Calculations on trigonal Se (space group P3221) with HSE06@PBE yield a computed minimum direct energy gap of 1.895 eV. As measured, it has a smallest direct gap of 1.95 eV (at an unstated temperature).

With r²SCAN+rVV10, we obtain for Bi5S12Sb3 (space group Pm, No. 6) (on the lattice of Bi5Sb3Se12) a computed minimum direct energy gap of 1.466 eV.

Calculations on Cs4S4Sn (space group P-43m, No. 215) with PBEsol0 yield a computed minimum direct energy gap of 3.856 eV.

Calculations on a free-standing 2D crystal of molybdenum disulphide (MoS2) with HSE06 yield a computed minimum direct energy gap of 2.393 eV.

Calculations on a free-standing 2D crystal of Cu2S2Se2W with HSEsol yield a computed minimum direct energy gap of 2.605 eV.

With PBE, we obtain for ordered InSe0.75S0.25 (space group P3m1, No. 156) a computed minimum direct energy gap of 0.447 eV.

With r2SCAN, we obtain for InN4Y3 (space group R-3m, No. 166) (+2.4% biaxial strain in the (0001) plane, other dimensions held) a computed minimum direct energy gap of 2.019 eV.

Calculations on Ba2O6SnTi (space group P4mm, No. 99) with HSE06 yield a computed minimum direct energy gap of 4.278 eV.

Calculations on CNa2SSr2 (space group P-6, No. 174) (+3% uniaxial strain along [0001]) with PW91 (remark: doubtful: the gap is so narrow that the bands may be crossed or inverted) yield a computed minimum direct energy gap of 0.072 eV.

Calculations on Na4O3Sn (space group Cc, No. 9) (-1.6% biaxial strain in the (100) plane) with GLLB-SC yield a computed minimum direct energy gap of 4.118 eV.

With HSE06, we obtain for CdGaInS4 (space group P222, No. 16) a computed minimum direct energy gap of 2.604 eV. In the lab, CdGaInS4 (phase not stated) shows a smallest direct gap of 2.85 eV (single crystal, 77 K, optical absorption edge).

With GW (G0W0@PBEsol), we obtain for ordered In0.75Al0.25P (space group P-43m, No. 215) (+2.4% biaxial strain in the (001) plane, other dimensions held) a computed minimum direct energy gap of 1.308 eV. Measurements on In0.75Al0.25P (alloy, P63mc) find a band gap of 2.05 eV (nanostructure, 300 K, cathodoluminescence).

With HSE06@PBE, we obtain for Ba2HfO4 (space group I4/mmm) (-3% uniaxial strain along [001], other dimensions held) a computed minimum direct energy gap of 5.278 eV.

With PW91, we obtain for BInN2 (space group P-4m2, No. 115) a computed minimum direct energy gap of 0.689 eV.

With PBEsol, we obtain for wurtzite copper(I) chloride (space group P63mc, No. 186) (+0.5% biaxial strain in the (0001) plane) a computed minimum direct energy gap of 0.420 eV. When unstrained CuCl (F-43m) is measured, the band gap is 3.31 eV.

Calculations on Ag2CO3 (space group P-1) with HSE06@PBE yield a computed minimum direct energy gap of 2.625 eV.

With optB88-vdW, we obtain for AsFSn (space group P3m1, No. 156) a computed minimum direct energy gap of 0.831 eV.

With PBE, we obtain for cubic SrF2 (space group Fm-3m) a computed minimum direct energy gap of 6.941 eV.

With PBE, we obtain for AuCl3Li2 (space group P-3m1, No. 164) a computed minimum direct energy gap of 1.986 eV.

Calculations on As2In3P (space group P63mc, No. 186) with r²SCAN+D3(BJ) yield a computed minimum direct energy gap of 0.420 eV. Experimentally, As2In3P (alloy, F-43m) has a band gap of 0.7 eV (0 K, transmission edge and photoluminescence).

With PBE0@PBE, we obtain for rock-salt cadmium sulphide a computed minimum direct energy gap of 3.589 eV. When CdS (hexagonal, P63mc) is measured, the band gap is 2.42 eV.

With optB88-vdW, we obtain for SnCl4 (space group C2/c) a computed minimum direct energy gap of 1.736 eV.

Calculations on Br2CsFPb (space group P4/mmm, No. 123) (-2.25% uniaxial strain along [110]) with PBE0@PBE yield a computed minimum direct energy gap of 2.923 eV.

Calculations on Ge3N2O3 (space group Cmc21, No. 36) with mBJ yield a computed minimum direct energy gap of 2.880 eV.

Calculations on CdO8W2Zn (space group P2, No. 3) (+2.4% uniaxial strain along [100], other dimensions held) with PBE yield a computed minimum direct energy gap of 2.956 eV.

Calculations on a free-standing 2D crystal of Bi2GeTe4 with SCAN (remark: doubtful) yield a computed minimum direct energy gap of 1.154 eV.

With PBEsol, we obtain for Na2NbO6Ta (space group R-3, No. 148) a computed minimum direct energy gap of 2.212 eV.

Calculations on Cd2MgO4Zn (space group Pm, No. 6) (+1.6% biaxial strain in the (100) plane) with HSE06@PBE yield a computed minimum direct energy gap of 2.055 eV.

Calculations on Pb6SnSe7 (space group I4/mmm) (+1% uniaxial strain along [001]) with PBE yield a computed minimum direct energy gap of 0.193 eV.

With MS2, we obtain for a free-standing 2D crystal of HfS2Se2Sn (+1% uniaxial strain in its plane, at right angles to a shortest lattice vector) (remark: doubtful: the gap is so narrow that the bands may be crossed or inverted) a computed minimum direct energy gap of 0.782 eV.

With LDA+U, we obtain for BaCu2O2 (space group I41/amd, No. 141) (-3% biaxial strain in the (100) plane) a computed minimum direct energy gap of 1.447 eV.

With HSE06@PBE, we obtain for P4TlY3Zn (space group P-43m, No. 215) (+1.6% biaxial strain in the (001) plane) a computed minimum direct energy gap of 2.188 eV.